DFT results

compound & symmetry & system & functional & remark & result & measured \\
\hline
Sn2La2Te & R-3m, No. 166 & - & DFT (r2SCAN) & - & density of states N(E) averaged over approximately EF ± 0.2 eV 0.392 states/eV per atom; unscreened plasma energy averaged over polarisation directions 3.450 eV; ab-plane unscreened plasma frequency 4.069 eV; c-axis Drude plasma frequency 1.610 eV; product of resistivity and electron mean free path, averaged over directions 26.27 10⁻¹⁶ Ω m²; ρ0λ within the basal plane 19.12 10⁻¹⁶ Ω m² & - \\
CuPt-ordered Ga0.5Al0.5As & - & at p = 1 GPa & DFT (r2SCAN) & - & lowest optical phonon frequency at Γ (imaginary shown as negative) 67.56 1/cm; lattice thermal conductivity (κxx + κyy + κzz)/3 at 300 K 44.56 W/m·K; κL perpendicular to c at 300 K 46.70 W/m·K; c-axis lattice thermal conductivity at 300 K 40.28 W/m·K; isotopically pure lattice thermal conductivity κ_pure at 300 K, averaged over x, y and z 45.36 W/m·K & Ga0.5Al0.5As (alloy, F-43m) at ambient pressure: thermal conductivity = 11 W/(m K) (alloy) \\
CoScH6 & R-3m, No. 166 & - & r2SCAN0 & - & calculated band gap 2.32 eV & - \\
InGa2Sb2 & P-3m1, No. 164 & - & PET-OMat-S (machine-learned potential) & - & incompressibility 32 GPa & - \\
Mg3Zn2O5 & C2/m & - & MACE-MPA-0 (machine-learned potential) & without LO-TO splitting & highest Γ-point phonon frequency 523 1/cm & - \\
Ta2WNbP4 & P-6m2 & - & DFT (r2SCAN) & - & volume per atom 15.5 Å³/atom & - \\
SnZrVSe6 & R3, No. 146 & - & rVV10 & - & volume per atom 25.1 Å³/atom & - \\
PbZnSe2 & Cm & on the lattice of CdZnSe2 & hybrid DFT (HSE06) & - & lowest optical phonon frequency at Γ (imaginary shown as negative) 39.91 1/cm & - \\
PtCo2Ti & P4/mmm, No. 123 & - & hybrid DFT (HSE06) & doubtful & net spin moment 0.47 μB per atom & - \\
GaIn4As3Sb2 & Cm, No. 8 & - & SevenNet-l3i5+D3(BJ) (machine-learned potential) & without LO-TO splitting & highest Γ-point phonon frequency 223 1/cm & - \\
Al3CuTi2 & Cmmm, No. 65 & - & LDA (VWN) & - & density of states N(E) averaged over approximately EF ± 0.2 eV 0.560 states/eV per atom & - \\
Ir5Cr & P-62m, No. 189 & - & SevenNet-l3i5 (machine-learned potential) & without LO-TO splitting & highest Γ-point phonon frequency 251 1/cm & - \\
Ag2Sb & C2/c & - & DFT-PBEsol & - & enthalpy of formation 0.08 eV per atom & - \\
HfSiS4 & I41/amd, No. 141 & - & DFT (r2SCAN) & - & enthalpy of formation -1.18 eV per atom & - \\
Al3Cu2NiScY2 & Amm2, No. 38 & - & DFT (LDA) & - & enthalpy of formation -0.53 eV per atom & - \\
lithium tetraiodoaluminate & I-4, No. 82 & - & DFT (LDA) & - & calculated minimum direct band gap 3.381 eV & - \\
AlMnCr & I4mm, No. 107 & - & DFT (r2SCAN) & - & density of states N(E) averaged over approximately EF ± 0.2 eV 0.505 states/eV per atom; mean Fermi velocity ⟨vF⟩ 3.332 10⁵ m/s & - \\
MgHf2Sn & P4/mmm & - & optB86b-vdW & - & lowest optical phonon frequency at Γ (imaginary shown as negative) 120.6 1/cm & - \\
c-boron arsenide & - & at p = 12 GPa & r2SCAN+D4 & - & mean clamped-ion dielectric constant 9.064; mean long-wavelength refractive index 3.011; birefringence Δn (ne − no) 0.000 & BAs (F-43m) at ambient pressure: refractive index = 3.02 (single crystal, at 778 nm, Brewster angle) \\
3R-molybdenum diselenide & R3m, No. 160 & -1% uniaxial strain parallel to [11-20] & DFT (LDA) & - & calculated minimum direct band gap 1.612 eV & unstrained MoSe2 (P63/mmc): smallest direct gap = 1.54 eV (spectroscopic ellipsometry) \\
OsCa2O6 & P-3, No. 147 & - & SevenNet-l3i5+D3(BJ) (machine-learned potential) & - & volume per atom 12.1 Å³/atom & - \\
SnHgAg2S3Se & Cm, No. 8 & -1% uniaxial strain parallel to [010] & r2SCAN+SOC & - & volume per atom 25.3 Å³/atom & - \\
Ba2PbF6 & Immm & +1.6% biaxial strain in the (010) plane, other dimensions held & DFT (r2SCAN) & without LO-TO splitting & highest Γ-point phonon frequency 300 1/cm & - \\
Ni3InSn2 & P6/mmm & - & SG4 & - & volume per atom 16.8 Å³/atom & - \\